{"compound": "InGaSeTe", "space_group": "R3m", "method": "PET-OMat-S+D3(BJ) (machine-learned potential)", "remark": "without LO-TO splitting", "top optical phonon [cm-1]": 249}
{"compound": "rhombohedral C1 Ta1 Ti1 V1", "space_group": "R3m, no. 160", "method": "PBE", "density [g/cm³]": 8.739, "mean distance to the nearest neighbour [Å]": 2.316, "lattice constant a [Å]": 3.008, "lattice constant c [Å]": 21.23, "mean distance from the V site to its 12 nearest neighbours [Å]": 2.935}
{"compound": "Mo2 Re2 S5 Se3", "system": "freestanding sheet", "method": "PBEsol+SOC", "remark": "doubtful: the gap is so narrow that the bands may be crossed or inverted", "calculated band gap [eV]": 0.11}
{"compound": "monoclinic zirconium titanium nitride ZrTi5N6", "space_group": "C2/m, no. 12", "system": "+1.2% axial strain in the [010] direction", "method": "GFN1-xTB (tight binding)", "energy relative to the unstrained cell [meV/atom]": 1.674, "uniaxial stress, positive in tension [GPa]": 3.507}
{"compound": "orthorhombic hafnium zirconium tantalum silicide HfZr2TaSi4", "space_group": "Pmmm, no. 47", "method": "PBEsol", "volume [Å³/atom]": 16.8}
{"compound": "alpha-caesium chloride", "space_group": "Pm-3m, no. 221", "system": "ε_biax = -0.5% in the (111) plane", "experiment": "CsCl (Pm-3m): highest zone-centre phonon 101 cm⁻¹ (film, far-infrared transmission)", "method": "PBEsol", "remark": "without LO-TO splitting", "top optical phonon [cm-1]": 97}
{"compound": "trigonal B1 N2 Sb1", "space_group": "P3m1, no. 156", "method": "PBE+SOC", "density of states within about 0.2 eV of the Fermi level [states/eV per atom]": 0.234, "mean Fermi velocity [10⁵ m/s]": 4.437}
{"compound": "orthorhombic tantalum titanium carbide Ta5TiC6", "space_group": "Pmmm, no. 47", "method": "PET-MAD-S 1.6 (machine-learned potential)", "energy of formation [eV/atom]": -0.81}
{"compound": "BaSrTi2O6", "space_group": "Cm", "system": "+2% biaxial strain in the (001) plane", "method": "PBEsol", "volume [Å³/atom]": 12.5}
{"compound": "PbTiO3", "space_group": "R32", "system": "on the lattice of PbSnO3", "experiment": "unstrained PbTiO3 (P4mm): electronic permittivity 6.25; unstrained PbTiO3 (tetragonal, P4mm): refractive index 2.75 (at 589 nm)", "method": "PBE", "remark": "doubtful", "mean electronic relative permittivity": 7.824, "long-wavelength refractive index (mean over directions)": 2.797}
{"compound": "trigonal hafnium titanium nitride Hf2TiN3", "space_group": "P-3m1, no. 164", "system": "ε_biax = +4.5% in the (0001) plane", "method": "PBE", "volume [Å³/atom]": 11.7}
{"compound": "monoclinic indium gallium nitride In5GaN6", "space_group": "Pm, no. 6", "method": "PET-OMat-S (machine-learned potential)", "bulk modulus [GPa]": 124}
{"compound": "HfWCoSi2", "space_group": "I-4m2", "method": "PET-OMat-S (machine-learned potential)", "energy of formation [eV/atom]": -0.32}
{"compound": "orthorhombic ordered Ta1.5Nb1.5Pb", "space_group": "Pmm2, no. 25", "method": "MACE-MPA-0 (machine-learned potential)", "energy of formation [eV/atom]": 0.16}
{"compound": "hexagonal tantalum vanadium nitride TaVN2", "space_group": "P-6, no. 174", "method": "SevenNet-0 (machine-learned potential)", "bulk modulus [GPa]": 236}
{"compound": "HgZnSbI", "space_group": "P3m1", "method": "PBE+D3(BJ)", "density [g/cm³]": 6.424, "mean distance to the nearest neighbour [Å]": 2.721, "lattice constant a [Å]": 4.482, "lattice constant c [Å]": 7.647, "mean distance from the Sb site to its 4 nearest neighbours [Å]": 2.625}
{"compound": "tetragonal lithium vanadium oxide LiVO2", "space_group": "P4/mmm, no. 123", "method": "PBEsol", "remark": "not the ground state", "elastic constant C12 [GPa]": 216.4, "elastic constant C13 [GPa]": 82.15, "elastic constant C33 [GPa]": 606.3, "elastic constant C44 [GPa]": 139.3, "largest spin moment on one atom [μB]": 1.083, "Poisson's ratio (Hill average)": 0.328}
{"compound": "ilmenite-type magnesium metagermanate", "method": "r²SCAN", "remark": "doubtful: it includes the strain energy of another functional's geometry", "energy relative to the C2/c structure [meV/atom]": -1.42}
{"compound": "tetragonal lanthanum iron silicide LaFeSi", "space_group": "P4/nmm, no. 129", "system": "-0.5% axial strain in the [110] direction", "method": "MACE-MPA-0 (machine-learned potential)", "energy relative to the unstrained cell [meV/atom]": 0.214, "uniaxial stress, positive in tension [GPa]": -0.718}
{"compound": "Ti4MoN5", "space_group": "P-6m2", "method": "PET-OMat-S (machine-learned potential)", "energy of formation [eV/atom]": -1.32}
{"compound": "R-phase bismuth iron oxide", "system": "at 10 GPa", "method": "mBJ", "calculated smallest direct gap [eV]": 2.324}
{"compound": "tetragonal strontium zirconium ruthenium oxide Sr2ZrRuO6", "space_group": "P4/mmm, no. 123", "method": "PBEsol", "volume [Å³/atom]": 12.9}
{"compound": "monoclinic niobium platinum selenide NbPtSe4", "space_group": "P2/m, no. 10", "method": "r2SCAN+rVV10", "density of states within about 0.2 eV of the Fermi level [states/eV per atom]": 0.603}
{"compound": "tetragonal rubidium lanthanum tin oxide RbLaSn2O6", "space_group": "I-42m, no. 121", "method": "mBJ", "remark": "doubtful", "hole mass (harmonic mean over directions) [m_e]": 1.873}
{"compound": "tetragonal C1 Ge1 Sn2", "space_group": "P-4m2, no. 115", "method": "r²SCAN", "density of states within about 0.2 eV of the Fermi level [states/eV per atom]": 0.103}
{"compound": "orthorhombic Al1 As3 B2", "space_group": "Imm2, no. 44", "method": "vdW-DF", "remark": "doubtful", "mean electron mass [m_e]": 0.39}
{"compound": "tetragonal Ca3 Cl2 Cu2 O4", "space_group": "I4/mmm, no. 139", "system": "ε_biax = +0.5% in the (001) plane", "method": "PBE", "remark": "doubtful", "density of states within about 0.4 eV of the Fermi level [states/eV per atom]": 0.151}
{"compound": "CdZn2S3", "space_group": "Imm2", "system": "+1% biaxial strain in the (100) plane", "method": "PBE", "volume [Å³/atom]": 22.2}
{"compound": "monoclinic ordered Ge0.25Si0.75", "space_group": "P2/m, no. 10", "system": "biaxially strained by +2.4% in the (001) plane, cell otherwise fixed", "method": "GFN1-xTB (tight binding)", "lowest optical phonon at the zone centre (negative if imaginary) [cm⁻¹]": 73.39}
{"compound": "hexagonal C1 Li6 Se1", "space_group": "P-6m2, no. 187", "system": "at 9 GPa", "method": "PBEsol", "calculated band gap [eV]": 0.00}
{"compound": "tetragonal barium calcium zirconium oxide BaCaZr2O6", "space_group": "P4/mmm, no. 123", "method": "r²SCAN", "remark": "doubtful", "hole mass (harmonic mean over directions) [m_e]": 1.297}
{"compound": "trigonal niobium tantalum rhenium selenide NbTa2ReSe8", "space_group": "P3m1, no. 156", "method": "optB88-vdW", "energy of formation [eV/atom]": -0.66}